Simulation summary

Crystal, Symmetry, System, Method, Remark, Result, lab value
cadmium zinc indium oxide CdZnIn4O8, No. 216, -, MACE-MPA-0+D3(BJ) (machine-learned potential), -, lowest optical phonon at the zone centre (negative if imaginary) 74.23 cm⁻¹, -
SnSSe, -, "2D slab, uniaxial Δa/a_0 = -1.2%, with a the shortest lattice vector", r²SCAN, -, "hole mass (harmonic mean over directions) 0.391 m_e; energy relative to the unstrained cell 1.347 meV/atom; uniaxial stress, positive in tension -0.867 N/m", -
In2Te3, Imm2, +2% uniaxial strain along [001], PET-OMAD-S (machine-learned potential), -, volume 35 Å³ per atom, unstrained In2Te3 (F-43m): volume = 35.18 Å³/atom (diffraction)
VSnAs2Cl2, No. 10, -, r²SCAN, -, density of states within about 0.2 eV of the Fermi level 0.522 states/eV per atom; spin polarisation near the Fermi level 38.28 %; largest spin moment on one atom 1.398 μB, -
TaNbCo6 intermetallic, No. 123, -, MACE-MPA-0 (machine-learned potential), -, elastic constant C44 147.1 GPa, -
magnesium titanium hafnium oxide Mg2TiHfO6, No. 146, -, PBEsol, -, lowest optical phonon at the zone centre (negative if imaginary) 168.4 cm⁻¹; mean electronic relative permittivity 4.362; long-wavelength refractive index (mean over directions) 2.089; birefringence (extraordinary less ordinary index) -0.211, -
potassium titanium tungsten oxide K2TiWO6, No. 38, -, PBEsol, -, lattice constant a 7.856 Å; lattice constant b 5.585 Å; lattice constant c 5.608 Å; density 5.478 g/cm³; mean distance to the nearest neighbour 1.989 Å, -
Hg2SSe, No. 186, -, r²SCAN, -, volume 28 Å³ per atom, -
C14 TaCo2, P63/mmc, -, PBE, -, density of states within about 0.4 eV of the Fermi level 1.465 states/eV per atom, -
zinc-blende BP, F-43m, -3% uniaxial strain along [111], PBEsol, without LO-TO splitting, highest zone-center phonon 851 cm⁻¹, "unstrained BP (zinc blende, F-43m): highest zone-centre phonon = 794 cm⁻¹ (300 K, Raman scattering)"
antifluorite Li2O, -, under an applied pressure of 3 GPa, GW (G0W0 from PBEsol), -, calculated band gap 7.5 eV, Li2O (Fm-3m) at ambient pressure: band gap = 8.0 eV
titanium silicide TiSi, No. 65, -, r²SCAN, -, bulk modulus 140 GPa, -
CoIr intermetallic, No. 129, "P4/nmm ordering, 17% unlike pairs", PW91, -, density of states within about 0.4 eV of the Fermi level 1.234 states/eV per atom; spin polarisation near the Fermi level -32.84 %; largest spin moment on one atom 1.781 μB, -
cesium copper sulfide CsCu3S2, No. 164, -4.5% uniaxial strain parallel to [1-100], r2SCAN+D3(BJ), -, hole mass (harmonic mean over directions) 0.691 m_e, -
lithium aluminum oxide LiAlO2, No. 194, -, GW (G0W0 from PBE), -, calculated band gap 6.0 eV, -
magnesium copper arsenide Mg3Cu3As4, No. 215, (001) in-plane biaxial strain of +3%, revPBE+D3(BJ), -, calculated band gap 0.0 eV, -
Ta3Ag intermetallic, No. 221, -, PET-OMat-S (machine-learned potential), -, lowest optical phonon at the zone centre (negative if imaginary) 113.6 cm⁻¹, -
HfGeO4, P-4m2, on the lattice of HfZrO4, r²SCAN, -, calculated smallest direct gap 0.513 eV, -
SnAl2GeO6, No. 146, (0001) in-plane biaxial strain of +1.2%, PBEsol, -, calculated band gap 1.3 eV, -
strontium titanium cobalt oxide Sr2TiCoO6, No. 123, +4.5% uniaxial strain parallel to [001], LDA, -, density of states within about 0.2 eV of the Fermi level 0.523 states/eV per atom; spin polarisation near the Fermi level -89.38 %, -
lead tin oxide PbSn3O8, No. 65, -, SevenNet-0 (machine-learned potential), -, volume 13 Å³ per atom, -
Hf2W2C3, R-3m, +0.5% uniaxial strain along [0001], r²SCAN, -, density of states within about 0.2 eV of the Fermi level 0.494 states/eV per atom, -
magnesium zinc oxide Mg5ZnO6, No. 157, (10-10) in-plane biaxial strain of +2%, PET-MAD-S 1.6 (machine-learned potential), -, "energy relative to the unstrained cell 5.262 meV/atom; mean in-plane stress, positive in tension 3.663 GPa", -
Pt2GeSi, No. 51, (001) in-plane biaxial strain of -2%, PET-OMAD-S (machine-learned potential), -, volume 15 Å³ per atom, -